Simulation summary

formula  symmetry  case  experiment  theory  remark  result
B2 TiRh  Pm$\bar{3}$m  -  TiRh (P4/mmm): volume = 14.60 Å³/atom (diffraction)  PBE  -  volume 15.1 Å³/atom
cubic RbGeBr$_3$  -  -  -  r²SCAN  without LO-TO splitting  highest-frequency Γ mode without LO–TO splitting 84 cm⁻¹
YGaN2  P3m1  -  -  PBEsol  -  volume 14.6 Å³/atom
GeSi$_5$  P3m1  -  -  PBE  -  θ$_D$^el 556.6 K
Pb$_2$SeTe  P4/mmm  -  -  PBEsol  -  volume 31.1 Å³/atom
TiSnS$_4$  P$\bar{3}$m1  -  -  rev-vdW-DF2  -  volume 21.0 Å³/atom
In2GaAlSe6  Cm  -  -  PBE  -  harmonic mean of the directional hole effective masses 0.776 mₑ
HfZrSi2S8  P422  -  -  PET-MAD-S 1.6 (machine-learned potential)  without LO-TO splitting  highest-frequency Γ mode without LO–TO splitting 494 cm⁻¹
NdFeAgSi$_3$  P$\bar{6}$m2  -  -  PBE  -  volume 16.5 Å³/atom
Ti$_4$AlC$_2$As  P$\bar{6}$m2  -  -  MACE-MPA-0 (machine-learned potential)  -  bulk modulus B 152 GPa
Cs4PbSnSe6  Cm  +1% biaxial strain in the (001) plane  -  HSE06@PBE  -  calculated band gap E$_g$ 1.91 eV
In$_2$Hf$_2$O$_7$  C2/m  -  -  PBEsol  -  mass density 7.053 g/cm3; mean distance to the closest neighbouring atom 1.985 angstrom; length of lattice vector a 6.752 angstrom; unit-cell edge length b 9.038 angstrom; unit cell dimension c 5.469 angstrom; conventional unit cell angle β 99.69 deg